When TaMoO4 (space group I4_1md) is calculated with r²SCAN+U, the electrons per atom (filled shells, Ta 5d) is 2.4, the band centre from the valence band top (filled shells, Ta 5d) is -5.83 eV, the electrons per atom (filled shells, Mo 4d) is 4.0, the band centre from the valence band top (filled shells, Mo 4d) is -3.38 eV, the electrons per atom (filled shells, O 2p) is 4.9 and the band centre from the valence band top (filled shells, O 2p) is -5.08 eV. We ran DFT-r2SCAN on SrPtIn4 (space group Pmma) and found that its unscreened plasma energy of free electrons is 3.84 eV, its least unscreened plasma energy over polarisations is 3.64 eV, its lowest plasmon is 11.92 eV, its plasmonic quality −ε1/ε2 at 633 nm is 0.36, its sunlight absorbed by an opaque piece is 35 % and its daylight through a 10 nm film is 16 %. We ran DFT-r2SCAN on Ca5N2S2 (space group C2/m) and found that its energy of formation is -1.56 eV/atom. We ran r²SCAN+rVV10 shifted to the HSE06 gap on CsSrSmBr6 (space group P-31c) and found that its refractive index at long wavelengths is 1.70, its electronic permittivity is 2.88, its refractive index at 589 nm is 1.73, its birefringence at long wavelengths is 0.004, its birefringence at 589 nm is 0.004 and its Abbe number is 32. When BaPd2SnP (space group P4/nmm) is calculated with DFT-r2SCAN, the wavelength (dip in reflectance) is 460 nm and the reflectance (dip in reflectance) is 19 %. We ran r²SCAN+rVV10 on Al2RhC4O4Cl7 (space group P-1) and found that its electrons per atom (filled shells, Al 3p) is 0.8, its band centre from the valence band top (filled shells, Al 3p) is -3.22 eV, its electrons per atom (filled shells, Rh 4d) is 8.0, its band centre from the valence band top (filled shells, Rh 4d) is -2.43 eV, its electrons per atom (filled shells, C 2p) is 2.0 and its band centre from the valence band top (filled shells, C 2p) is -6.34 eV. We ran DFT-r2SCAN on Ca2AgZn4Si3 (space group P-4m2) and found that its calculated band gap is 0.00 eV. We ran DFT-r2SCAN on Cu2Au5Al (space group Pbam) and found that its colour CIELAB (L*) is 83, its colour CIELAB (a*) is 6, its colour CIELAB (b*) is 8 and its colour CIELAB (C*) is 10. When ordered LaGe1.5Si0.5 (space group Pmm2) is calculated with DFT-r2SCAN, the volume is 23.6 Å³/atom. When HfPdIn2 (space group P4/mmm) is calculated with DFT-r2SCAN, the nearest neighbours (Pd–In) is 2.82 Å and the nearest neighbours (Hf–In) is 3.09 Å. We ran DFT-r2SCAN on Ca2LaMg9 (space group R-3m) and found that its mean Bader charge (Ca) is 1.27 e and its mean Bader charge (La) is 1.11 e. We ran r²SCAN+rVV10 on Sr8AsN4 (space group F-43m) and found that its mean Bader charge (Sr) is 1.32 e, its mean Bader charge (As) is -2.06 e and its mean Bader charge (N) is -2.02 e. When U4RhGa12 (space group Im-3m) is calculated with DFT-r2SCAN, the sizes of spin moments (with spin-orbit coupling, U) is 2.15 μB. We ran DFT-r2SCAN on Y4PdPt5 (space group C2/m) and found that its energy of formation is -1.23 eV/atom. We ran DFT-r2SCAN on Ba4Zn3F14 (space group P-62m) and found that its bulk over shear modulus is 2.61, its longitudinal sound speed is 4.52 km/s, its transverse sound speed is 2.28 km/s, its mean sound speed is 2.55 km/s, its Debye temperature is 306 K and its minimum lattice thermal conductivity is 0.82 W/(m K). When K6MnSe4 (space group P6_3mc) is calculated with r²SCAN+rVV10, the net moment is 0.00 μB/atom. When Cs6AuBr2Cl3 (space group C2/m) is calculated with r²SCAN+rVV10, the electron density of states mass is 1.2 m_e, the effective density of conduction states at 300 K is 3.5e+19 per cm³, the distance to the next conduction band is 0.27 eV, the hole mass is 5.8 m_e, the hole density of states mass is 6.1 m_e and the effective density of valence states at 300 K is 3.8e+20 per cm³. When V5RhPd4 (space group P4/mmm) is calculated with DFT-r2SCAN, the energy of formation is -0.26 eV/atom. When La6P5 (space group C2/m) is calculated with r²SCAN+rVV10, the elastic constant (C11) is 110 GPa, the elastic constant (C12) is 31.7 GPa, the elastic constant (C13) is 44.0 GPa, the elastic constant (C22) is 111 GPa, the elastic constant (C23) is 44.1 GPa and the elastic constant (C33) is 101 GPa. We ran DFT-r2SCAN on AcPdRuO6 (space group P-31c) and found that its field gradient Vzz (Ac) is -29.5 ×10²¹ V/m², its field gradient's asymmetry (Ac) is 0.00, its field gradient Vzz (Ru) is 3.57 ×10²¹ V/m², its field gradient's asymmetry (Ru) is 0.00, its quadrupole coupling size (Ru) is 39.7 MHz and its highest NQR line (Ru) is 11.9 MHz. When NiPd2Zn (space group I4/mmm) is calculated with DFT-r2SCAN, the colour CIELAB (L*) is 84, the colour CIELAB (a*) is -2, the colour CIELAB (b*) is 4 and the colour CIELAB (C*) is 4. We ran DFT-r2SCAN on BaWTeO5F2 (space group P21/c) and found that its volume is 15.3 Å³/atom. As measured, it has a volume of 15.17 Å³/atom (293 K, diffraction). When Sc2Zn3Sn3 (space group Pmmm) is calculated with DFT-r2SCAN, the states at the Fermi level is 0.40 per eV per atom. When RbCuAuBr6 (space group P1) is calculated with DFT-HSE06, the calculated least direct gap is 2.04 eV and the calculated band gap with spin-orbit coupling is 1.85 eV.